Computed values

HSE06 gives Ca₃HgO₄ in Pmmn a volume per atom of 16.4 Å3/atom. r²SCANh predicts that Rb2Mo3O10 in C2/c has a volume per atom of 17.6 Å3/atom. r2SCAN predicts that TiNb4Mo3 in P4/mmm has a volume per atom of 16.8 Å3/atom. Measurements on BaMnF4 (Cmc21) find a volume of 16.13 Å³/atom (296 K, diffraction). r²SCAN+U gives barium manganese fluoride (BaMnF₄) in Cmc2₁ a volume per atom of 15.9 Å3/atom. r²SCAN+U gives Zn3CoFe8O16 in Cm a volume per atom of 10.7 Å3/atom. Experiment gives KTl(CN)4 (I41/a) a volume of 21.34 Å³/atom (295 K, diffraction). r²SCAN+rVV10 gives potassium tetracyanothallate(III) (KTl(CN)₄) in I4₁/a a volume per atom of 19.7 Å3/atom. rev-vdW-DF2 predicts that Ca₄SbAsO in I4mm has a volume per atom of 23.9 Å3/atom. r2SCAN predicts that Pd₅BiAs in P4/mmm has a volume per atom of 17.1 Å3/atom.